rev-vdW-DF2 run on ordered SnSi2.5Ge1.5C2 [No. 160], at 0.5 GPa finished: calculated bandgap = 0.00 eV
MS2 run on Ge2SSe [Pmn21], +1.6% biaxial strain in the (010) plane, other dimensions held finished: calculated bandgap = 1.28 eV [lab value: unstrained Ge2SSe (alloy, Pnma): band gap = 1.38 eV (polarised absorption and photoreflectance)]
r²SCAN run on MnAl12 [Im-3], -0.75% biaxial strain in the (001) plane finished: calculated bandgap = 0.00 eV
HSE12s run on IrHfSb [No. 129] finished: calculated bandgap = 0.00 eV
mBEEF run on ordered Hf0.8Zr0.2S1.8Te0.2 [No. 156] finished: calculated bandgap = 0.00 eV
BEEF-vdW run on SnZn3CdO6 [No. 160], +6.75% shear strain between [1-100] and [0001] finished: calculated bandgap = 0.00 eV
HISS run on Mn3Fe2Pd2 [R3m], on the lattice of Mn3Fe2Co2 finished: calculated bandgap = 0.00 eV
HSE run on Ag2Pt3Ti [No. 65] finished: calculated bandgap = 0.00 eV
HSE12s run on Zn2InSb2 [I4/mmm], -2.4% biaxial strain in the (110) plane finished: calculated bandgap = 0.00 eV
GW (G0W0 from HSE06) run on SnSrBaO4 [No. 36] finished: calculated bandgap = 5.20 eV
r²SCAN run on CdK2GeSe3S [No. 3] finished: calculated bandgap = 2.32 eV
mBEEF run on SnZnAl2N4 [No. 6], on the lattice of Sc2ZnSnN4 finished: calculated bandgap = 0.86 eV
HSE run on NiAg2GeSe4 [No. 82], no spin finished: calculated bandgap = 0.00 eV
HSE run on PbSrSCl2 [No. 10], on the lattice of SrCaSCl2 finished: calculated bandgap = 3.05 eV
PBE0-1/3 run on SrAg2GeS2Se2 [P21212] finished: calculated bandgap = 2.49 eV
HSE run on CaB2F8 [No. 164], +1.6% biaxial strain in the (0001) plane finished: calculated bandgap = 10.07 eV
PBEsol+DMFT run on MgPbMn2Te4 [R3m] (remark: not the ground state) finished: calculated bandgap = 1.03 eV
GGA-PBEsol run on InIr2Ta [No. 123] finished: calculated bandgap = 0.00 eV
r²SCAN run on ZnLaPS [No. 166] finished: calculated bandgap = 0.53 eV
HSE run on Bi2PbS4 [No. 166] finished: calculated bandgap = 1.36 eV
DD-RSH-CAM run on Si2CN4 [No. 41], +1% uniaxial strain along [010] finished: calculated bandgap = 7.41 eV
GW (G0W0 from PBE) run on TeAsBr [No. 12] finished: calculated bandgap = 0.84 eV
HSE run on Ag3RbI6 [No. 65] finished: calculated bandgap = 0.00 eV
rev-vdW-DF2 run on H2AlCl5 [No. 1] finished: calculated bandgap = 5.08 eV